According to HSE06+D3(BJ), La₄AsPI₄ [C2/m] (on the lattice of La4AsPBr4) has a theoretical VBM–CBM gap of 0.00 eV.
At the DFT (PBEsol) level, Ba2ZnO2I2 [C2/m] shows a polycrystalline shear modulus in the Voigt-Reuss-Hill approximation of 16.77 GPa, a modulus of elasticity (Hill average) of 43.27 GPa, a ν (Hill average) of 0.290, a longitudinal wave velocity of the polycrystalline aggregate of 3.193 km s⁻¹ and a S-wave velocity of the polycrystalline material of 1.736 km s⁻¹.
At the PET-OMat-S (machine-learned potential) level, Eu2Co4AsP3 [Amm2] (remark: doubtful: it relaxed to a cell whose proportions differ from the given one's by over 8%) shows an incompressibility of 65 GPa.
At the hybrid DFT (HSE06) level, bismuth oxide fluoride [R-3m] shows a V/N of 15.6 Å3/atom. Measurements on BiOF (P4/nmm) find a volume of 14.66 Å³/atom (diffraction).
According to GAM, B3N2P [I-4m2] has a theoretical lowest direct band-gap energy E_dir of 1.820 eV.
According to PBEsol+DMFT, CaCo3B2 [P6/mmm] has a maximum long-time d-shell magnetic moment in the paramagnetic phase of 0.139 μB, a maximum instantaneous local moment of a d shell of 1.371 μB and an effective mass enhancement of 1.347.
According to DFT (PBEsol), MgAgCu2 [I-4m2] has a c13 of 94.47 GPa, a c33 of 133.5 GPa, a c44 of 59.46 GPa, a direction-averaged Drude plasma frequency of 8.430 eV, an intraband plasma frequency ω_p (E ∥ ab) of 8.273 eV and a Drude plasma energy ħω_p along the c axis of 8.736 eV.
At the GW (G0W0@r2SCAN) level, B2NAs [P-4m2] (at 2.5 GPa) shows a theoretical VBM–CBM gap of 0.84 eV.